First-principles data

| formula | symmetry | system | functional | remark | highest zone-center phonon [cm⁻¹] | experiment |
|---|---|---|---|---|---|---|
| CaSnP$_2$ | I$\bar{4}$2d, No. 122 | - | LDA | without LO-TO splitting | 358 | - |
| magnesium titanate (MgTiO$_3$) | Pnma, No. 62 | same cell size and shape as MgSiO$_3$ | r2SCAN | without LO-TO splitting | 970 | unstrained MgTiO3 (R-3): highest zone-centre phonon = 714 cm⁻¹ (powder, 293 K, Raman spectroscopy) |
| SrZrO$_2$Te | P4mm, No. 99 | - | PBEsol | without LO-TO splitting | 448 | - |
| 2H-gallium(II) sulfide | - | strained +1.12% in shear between [1$\bar{1}$00] and [11$\bar{2}$0] | rVV10 | without LO-TO splitting | 343 | unstrained GaS (β, P63/mmc): highest zone-centre phonon = 357.6 cm⁻¹ (298 K, A1g mode, Raman) |